Simulation summary

According to PBE+D2, paraelectric LiNbO3 (space group R-3c) (at 16 GPa) has an average electron effective mass of 0.63 m0.
According to GGA-PBEsol, cubic antiperovskite Na3OCl (-2% biaxial strain in the (111) plane) has a mean atomic volume of 17.6 Å³ per atom. Measurements on unstrained Na3OCl (Pm-3m) find a volume of 18.18 Å³/atom (diffraction).
At the RPBE+D4 level, zinc blende AlP shows a theoretical Eg of 1.62 eV. When it is measured, the band gap is 2.45 eV (300 K).
At the GGA-PBEsol level, CuPt-ordered In0.5Ga0.5Sb (space group R3m, #160) (at 4 GPa) shows a ΔV/V0 of -7.042 %.
At the GGA-PBEsol level, AgIn3 (space group I4/mmm) shows a lattice constant a of 4.500 Å, a c-axis lattice parameter of 8.833 Å, a D_calc of 8.397 g/cc, an average nearest-neighbor distance ⟨dNN⟩ of 3.153 Å, a shortest Ag nearest-neighbour distance of 3.153 Å and a d_max from Ag to its first coordination shell of 3.182 Å.
According to DFT-LDA, Mg2ZnO3 (space group P-3m1, #164) (+1.2% biaxial strain in the (0001) plane) has a lattice constant a of 2.998 Å, a c-axis lattice parameter of 7.174 Å, a D_calc of 4.816 g/cc, an average nearest-neighbor distance ⟨dNN⟩ of 2.095 Å, a shortest Mg nearest-neighbour distance of 2.087 Å and a d_max from Mg to its first coordination shell of 2.103 Å.
According to Tersoff (force field), 4H-SiC (space group P6_3mc, #186) (-0.8% biaxial strain in the (0001) plane) has a mean atomic volume of 10.2 Å³ per atom. In the lab, unstrained SiC (R3m) shows a volume of 10.35 Å³/atom (diffraction).
At the r2SCAN meta-GGA level, RuNi3SiGe3 (space group Pm) shows a mean atomic volume of 13.3 Å³ per atom.
According to SevenNet-0 (machine-learned potential), CdZnSSe (space group P3m1) (+1.2% biaxial strain in the (0001) plane) (remark: without LO-TO splitting) has a highest-frequency Γ mode without LO–TO splitting of 257 1/cm.
At the WC level, V2MoRu (space group Fm-3m, #225) (at 4.5 GPa) shows a lowest zone-centre optic mode frequency (negative when imaginary) of 210.2 1/cm.
At the DFT-LDA level, tetragonal zircon BiVO4 (space group I41/amd) (-2.4% uniaxial strain along [110]) shows a directionally averaged hole effective mass (harmonic mean) of 0.737 m0, an E_strain of 0.660 meV per atom and a uniaxial tensile stress (negative in compression) of -0.619 GPa.
According to GGA-PBEsol, a 2D slab of GaAsP2 (+0.75% uniaxial strain along a shortest lattice vector) has an E_strain of 0.480 meV per atom and a uniaxial stress (tension positive) of 0.565 N/m.
At the GGA-PBE level, NbSSe (space group P-6m2) (P-6m2 order with 30% unlike pairs) (remark: doubtful) shows a DOS near EF (about ±0.4 eV) of 0.696 states/eV per atom.
According to GW (G0W0@PBE), rock salt CsCl (space group Fm-3m, #225) (+2% biaxial strain in the (001) plane) has a theoretical Eg of 7.49 eV. When unstrained CsCl (Pm-3m) is measured, the band gap is 8.3 eV.
At the MS2 level, o-HfO2 (space group Pca2_1, #29) (remark: doubtful: it includes the strain energy of another functional's geometry) shows a ΔE vs. fluorite phase of -59.70 meV per atom.
At the GGA-PBE level, γ-TiAl (space group P4/mmm, #123) shows a DOS near EF (about ±0.2 eV) of 0.917 states/eV per atom, a Fermi-surface average of vF of 3.639 10⁵ m/s, an isotropically averaged Drude plasma energy of 4.790 eV, a free-carrier plasma energy in the ab plane of 4.956 eV, an intraband plasma frequency ωp (E ∥ c) of 4.441 eV and a bulk resistivity × MFP, directional mean of 8.979 10⁻¹⁶ Ω m².